Simulation summary

r²SCAN predicts that Rb₂ZrCl₄Br₂ [I4/mmm] has a volume of 31.4 Å³/atom.
SCAN+rVV10 predicts that Ba₄PbO₅ [I4] ((001) plane strained biaxially by +2%) has a volume of 20.8 Å³/atom.
GGA-PBEsol predicts that RbClF₂ [C2/m] has a volume of 24.8 Å³/atom.
optPBE-vdW gives TiWS₂Te₂ [P6̄m2] a volume of 23.2 Å³/atom.
GGA-PBEsol predicts that AlBiO₃ [C2/m] has a volume of 12.1 Å³/atom.
r²SCAN gives Y2Fe2Ga [Immm] a volume of 19.7 Å³/atom.
optB88-vdW predicts that Hf2Ta2CN [Cmmm] has a volume of 14.7 Å³/atom.
r2SCAN+D4 predicts that ordered In₀.₄Al₀.₆N [R3m] (at 20 gigapascals) has a volume of 11.2 Å³/atom.
GGA-PBEsol gives Sn₃PbGe₂Si₂ [C2] a volume of 28.1 Å³/atom.
SevenNet-l3i5 (machine-learned potential) predicts that ordered Sr₀.₂₅Ca₀.₇₅AuAs [C2/m] has a volume of 23.7 Å³/atom.
r2SCAN+D3(BJ) gives ZrSn₃S₆Te₂ [P3m1] a volume of 25.0 Å³/atom.
r²SCAN gives ordered Ga₀.₈Al₀.₂Sb [I4̄m2] a volume of 29.0 Å³/atom.
HSE06 predicts that CuHg₂InSe₄ [I4̄] ((001) plane strained biaxially by +0.5%) has a volume of 27.1 Å³/atom.
N12 gives NbNi₆Cd [P4/mmm] a volume of 12.2 Å³/atom.
GGA-PBEsol gives Ta₂WSiC₄ [P3m1] ((0001) plane strained biaxially by +0.8%) a volume of 12.8 Å³/atom.
GGA-PBEsol predicts that TaNiGe [Pnma] has a volume of 13.8 Å³/atom.
r2SCAN+rVV10+SOC gives Zr₂MoCu [Fm3̄m] a volume of 17.8 Å³/atom.
r2SCAN+D3(BJ) gives PSF3 [Pmn21] (remark: doubtful: two programs disagree under rVV10) a volume of 18.3 Å³/atom.
PET-OMAD-S (machine-learned potential) gives ordered Mg₀.₂Zn₀.₈O [I4/mmm] ((100) plane strained biaxially by +1.5%) a volume of 9.8 Å³/atom.
LDA gives BaWO₄ [I4₁/amd] a volume of 18.2 Å³/atom.
r²SCAN predicts that VRh [Cmmm] has a volume of 13.4 Å³/atom. When VRh (P4/mmm) is measured, the volume is 13.58 Å³/atom (diffraction).
GGA-PBEsol predicts that alpha-AgAlO₂ has a volume of 11.0 Å³/atom. Measurements on AgAlO2 (P63/mmc) find a volume of 11.09 Å³/atom (diffraction).
HSE06 predicts that chalcopyrite CdGeP2 [I-42d] (-2% biaxial strain in the (110) plane) has a volume of 21.9 Å³/atom. Measurements on unstrained CdGeP2 (I-42d) find a volume of 22.15 Å³/atom (diffraction).
r²SCAN gives MoNbW₂C₂ [Pm] a volume of 12.8 Å³/atom.